Calculated properties

When ordered Mg0.375Cd0.5Hg0.125Se (space group #6) (+2% isotropic strain within the (010) plane) is calculated with DFT (LDA), the CBM effective mass is 0.08 mₑ. When Rb2PbSnI6 (space group #123) is calculated with DFT-PBE, the E_f is -1.03 eV per atom. When ZrSi4C3Ge2 (space group P3m1) is calculated with rev-vdW-DF2, the mass per unit volume is 4.455 g/cm^3, the average nearest-neighbour interatomic distance is 2.107 Å, the cell length a is 3.071 Å, the lattice constant c is 17.57 Å and the avg. 1NN shell distance (Zr site) is 2.210 Å. When cubic calcium titanium trioxide (space group #221) is calculated with DFT-PBE, the theoretical VBM–CBM gap is 1.86 eV. Experimentally, CaTiO3 (Pnma) has a band gap of 3.5 eV (powder). When ordered Sn0.5Ge0.5 (space group #216) is calculated with DFT-PBEsol, the volume per atom is 28.6 Å³/atom. When Co2NiAg (space group #160) is calculated with vdW-DF-C09, the magnetic moment is 0.95 μB per atom. When ordered W0.5Mo0.5O3 (space group #11) is calculated with DFT (LDA), the volume per atom is 13.6 Å³/atom. We ran DFT-HSE06 on tausonite (strontium titanium trioxide) (+1% uniaxial strain parallel to [111]) (remark: doubtful: it includes the strain energy of another functional's geometry) and found that its energy relative to the unstrained structure is -1.153 meV per atom. We ran SCAN on ordered RuGe0.25Si0.75 (space group #146) (remark: doubtful: it includes the strain energy of another functional's geometry) and found that its E_f is -0.58 eV per atom. When In2AlGaAs3Sb (space group Amm2) (Amm2 order with 50% unlike pairs) is calculated with DFT-PBEsol, the E_f is -0.21 eV per atom. We ran revPBE on ordered Ga1.5Al0.5O3 (space group #148) (remark: doubtful: it includes the strain energy of another functional's geometry) and found that its E_f is -1.91 eV per atom. When IrCu3 (space group #65) is calculated with DFT (LDA) (remark: doubtful: it includes the strain energy of another functional's geometry), the E_f is 0.16 eV per atom. We ran TPSS on NiO (space group Fm-3m) (+1.5% biaxial strain in the (001) plane, other dimensions held) (remark: not the ground state) and found that its theoretical VBM–CBM gap is 0.00 eV. When unstrained NiO (Fm-3m) is measured, the band gap is 3.6 eV. When ordered Ge0.75Si0.25 (space group #12) (+1.6% isotropic strain within the (100) plane) is calculated with GFN1-xTB (tight binding), the energy relative to the unstrained structure is 5.338 meV per atom and the average in-plane stress (tensile positive) is 2.193 GPa. We ran GW (G0W0@PBE) on ordered Mg0.5Zn0.5O (space group #156) and found that its theoretical smallest direct gap is 3.564 eV. When Mg0.5Zn0.5O (alloy, P63mc) is measured, the band gap is 4.5 eV (film). When ordered CdS0.6Se0.4 (space group #160) (+0.75% uniaxial strain parallel to [0001]) is calculated with DFT-PBEsol, the volume per atom is 26.2 Å³/atom. When FePd3 (space group #123) is calculated with DFT-PBEsol (remark: not the ground state), the bare in-plane plasma frequency ωp,ab is 7.131 eV, the unscreened plasma frequency along c is 5.037 eV, the directionally averaged resistivity–mean free path product is 7.266 10⁻¹⁶ Ω m², the ρλ figure of merit for basal-plane transport is 5.788 10⁻¹⁶ Ω m², the ρλ figure of merit for c-axis transport is 14.84 10⁻¹⁶ Ω m² and the Hill-averaged Poisson ratio is 0.327. When 1T-PdS2 (space group P-3m1) is calculated with DFT (LDA), the volume per atom is 15.9 Å³/atom. Experimentally, PdS2 (Pbca) has a volume of 18.99 Å³/atom (diffraction). When a two-dimensional (2D) nanosheet of germanium(II) selenide (+2.4% uniaxial strain along the shortest lattice vector) is calculated with PET-OMAD-S (machine-learned potential), the energy relative to the unstrained structure is 1.899 meV per atom and the uniaxial stress (tension positive) is 0.638 N/m. We ran DFT-r2SCAN on Nb3WC2 (space group Cm) and found that its cell length a is 11.13 Å, its b lattice parameter is 3.111 Å, its lattice constant c is 5.394 Å, its mass per unit volume is 9.877 g/cm^3, its average nearest-neighbour interatomic distance is 2.161 Å and its lattice angle β of the conventional cell is 118.9 °. We ran HSE06@PBE on bismuthyl fluoride (space group #57) and found that its theoretical VBM–CBM gap is 4.45 eV. Measurements on BiOF (P4/nmm) find a band gap of 3.64 eV (optical gap). We ran PET-OMat-S (machine-learned potential) on Ga2CS (space group #160) (-2% uniaxial strain parallel to [0001]) and found that its softest optical mode frequency at q = 0 (negative if unstable) is 94.80 1/cm. We ran revTPSS on Na5CoSO2 (space group #123) and found that its magnetic moment is 0.22 μB per atom. When B2 ruthenium monoaluminide (space group #221) is calculated with PBEsol+SOC, the theoretical VBM–CBM gap is 0.00 eV. In experiments on it, the band gap is 0 eV (metallic, no gap). We ran HSE06@PBE on ordered KTa0.5Nb0.5O3 (space group #123) (+2% biaxial strain parallel to (001), zero out-of-plane strain) and found that its theoretical VBM–CBM gap is 3.37 eV. In the lab, unstrained KTa0.5Nb0.5O3 (alloy) shows a band gap of 3.6 eV. We ran PBE0@PBE on CdZnW2O8 (space group P2) (-1.2% uniaxial strain along [100]) and found that its theoretical smallest direct gap is 5.434 eV. We ran vdW-DF on cubic SrHfO3 (space group Pm-3m) and found that its volume per atom is 14.6 Å³/atom. When Co2Sn (space group #194) (at p = 10 GPa) is calculated with DFT-PBEsol, the magnetic moment is 0.34 μB per atom. As measured, Co2Sn (P63/mmc) at ambient pressure has a saturation moment per atom of 0.2667 μB (polycrystal, 10 K, magnetometry). We ran DFT-PBEsol on HCoO2 (space group Pmn21) (on the lattice of HFeO2) and found that its theoretical smallest direct gap is 0.807 eV. We ran DFT-r2SCAN on Na4MoWO8 (space group F-43m) (+1.2% uniaxial strain along [110]) and found that its energy relative to the unstrained structure is 0.484 meV per atom and its uniaxial stress σ (positive in tension) is 1.044 GPa. We ran PBEsol+U on CuInO2 (space group P3m1) (at 4 GPa) and found that its volume per atom is 13.0 Å³/atom. In experiments on CuInO2 (R-3m) at ambient pressure, the volume is 13.60 Å³/atom (diffraction). We ran DFT-PBEsol on GeSiN2O (space group #9) (-1% uniaxial strain parallel to [010]) and found that its CBM effective mass is 0.43 mₑ.